DFT results

vdW-DF3-opt2 predicts that Zr4PdAu [P4/mmm] has a DOS within ~0.2 eV of EF of 0.559 states/eV per atom. DFT-r2SCAN predicts that the (110) surface of V₅RhPt₄ [P4/mmm] (3.8 Å thick film) has a DOS within ~0.2 eV of EF of 1.205 states/eV per atom. DFT-PBEsol gives a (100) film of BaPdSn3 (about 10 Å thick, with Au for the outermost Pd) (remark: doubtful) a DOS within ~0.2 eV of EF of 0.351 states/eV per atom. DFT-r2SCAN predicts that the (110) surface of Au₄Ag₃Al [P4/mmm] (6.3 Å thick film) (remark: doubtful) has a DOS within ~0.2 eV of EF of 0.303 states/eV per atom. DFT-r2SCAN predicts that the (111) surface of UAl3 [Pm-3m] (4.9 Å film) (remark: not the ground state) has a DOS within ~0.2 eV of EF of 0.815 states/eV per atom, a spin polarization ratio near the Fermi energy of 41.38 % and a largest single-site spin moment (m_max) of 2.503 μB. DFT-HSE06 gives the (010) surface of NbV₂C [Cmcm] (8.8 Å thick film) a DOS within ~0.2 eV of EF of 0.631 states/eV per atom. HSE12s predicts that Heusler NbCo₂Al has a DOS within ~0.2 eV of EF of 0.312 states/eV per atom, a spin polarization ratio near the Fermi energy of -38.72 % and a largest single-site spin moment (m_max) of 1.685 μB. Measurements on it find an ordered moment of 0.67 μB (for Co). DFT-HSE06 gives PtIn₂ [Fm3̄m] a DOS within ~0.2 eV of EF of 0.329 states/eV per atom and a Fermi-surface average of vF of 13.33 10⁵ m/s. DFT-r2SCAN gives the (001) surface of SrAg₂AlSe₄ [I222] (11.7 Å thick film) a DOS within ~0.2 eV of EF of 0.277 states/eV per atom. DFT-PBEsol gives Co₂AlSi [P4/mmm] a DOS within ~0.2 eV of EF of 0.468 states/eV per atom, a Fermi-surface average of vF of 3.633 10⁵ m/s, a polycrystalline shear modulus in the Voigt-Reuss-Hill approximation of 107.1 GPa, a VRH-averaged elastic modulus E of 274.8 GPa, an elastic tensor component C11 of 374.9 GPa and an elastic tensor component C12 of 109.5 GPa. HISS predicts that HfNb₂Sb [Cmcm] has a DOS within ~0.2 eV of EF of 0.415 states/eV per atom. DFT-HSE06 predicts that Ni₆In₂N [Fm3̄m] has a DOS within ~0.2 eV of EF of 0.242 states/eV per atom.